First-principles data

F4FeLi in Cmmm, No. 65 | PET-OMat-S (machine-learned potential) (remark: not the ground state; without LO-TO splitting) | highest-frequency Γ mode without LO–TO splitting: 516 cm^-1
C54 titanium disilicide | DFT-PBEsol | near-Fermi-level density of states (DOS, window half-width ≈ 0.2 eV): 0.371 states/eV per atom
NiPd(100) slab in Pmmn, No. 59, 5.4 Å thick film | DFT-PBE | spin polarization ratio near the Fermi energy: -82.54 % | maximum atom-resolved spin moment: 0.964 Bohr magnetons
CoCuNi in Imm2, No. 44 | PET-OMat-S (machine-learned potential) | mean atomic volume: 11.1 A^3/atom
IrO2 in P42/mnm, (110) surface, 12.8 Å film | DFT-PBE | surface energy σ: 1.45 J m-2
Hf2S3Te3V in Cm, No. 8 | rev-vdW-DF2 (remark: doubtful) | near-Fermi-level density of states (DOS, window half-width ≈ 0.2 eV): 0.681 states/eV per atom
KNaSe in F-43m, No. 216 | DFT-r2SCAN | mean atomic volume: 32.5 A^3/atom [lab value: KNaSe (Pnma): volume = 28.00 Å³/atom (diffraction)]
InAlPAs in R3m, (11-20) surface, 8.2 Å film | DFT-PBEsol | VBM depth below vacuum: 5.38 eV
CoRu2Sn(110) slab in Fm-3m, No. 225, 4.4 Å thick film | DFT-PBE | surface energy σ: 1.44 J m-2
SiS2, (110) film, about 10 Å thick, with Se for the outermost S | HSE06@PBE | computed band gap: 3.14 eV
CoAl4 in I4/m, (001) surface, 5.7 Å film | optB88-vdW (remark: doubtful: it includes the strain energy of another functional's geometry) | surface energy σ: 1.26 J m-2
SSeSi in Ima2, No. 46 | RPBE+D3 (remark: doubtful: it includes the strain energy of another functional's geometry) | enthalpy of formation: -0.58 eV atom⁻¹
CuPt in P4/mmm, No. 123 | revPBE (remark: doubtful: the cell and its end members may not have kept one structure) | alloy formation energy referenced to the Fm-3m phases of copper and platinum: -120.6 meV per atom
MoSSe in P3m1, No. 156, In_Mo (site 1 of 4), 1/12 substitution | DFT (LDA) (remark: doubtful: it includes the strain energy of another functional's geometry) | substitutional energy: 4.59 eV
Sc2Al3InN6 in C2/m | DFT-HSE06 | computed band gap: 3.27 eV
GeO2 (germanium oxide), (101) film, approx. thickness 7 Å, S instead of the outermost O | DFT-HSE06 | EA: 4.83 eV